FeGe(OH)₆ (P1) was studied in PBE+U, where its volume equals 7.9 Å³/atom. Within r2SCAN+D3, corundum-type V₂O₃ (R3̄c) is found to have a bulk modulus of 209 GPa. Experimentally, it has a bulk modulus of 168.3 GPa (α-Al2O3 type (trigonal), single crystal, 273 K, adiabatic, Hill average, ultrasonic pulse). Within PBE+D3, hexagonal close-packed Os is found to have a volume of 14.0 Å³/atom. As measured, Os (P63/mmc) has a volume of 13.98 Å³/atom (diffraction). Ca₄GdO(BO₃)₃ (Cm) was studied in BLYP, where its lattice constant a equals 8.208 Å, its lattice constant b equals 16.315 Å, its lattice constant c equals 3.608 Å and its cell angle β equals 101.26 degrees. In the lab, it shows a = 8.105, b = 16.032, c = 3.56 Å (295 K, powder XRD, on the paper's own axes).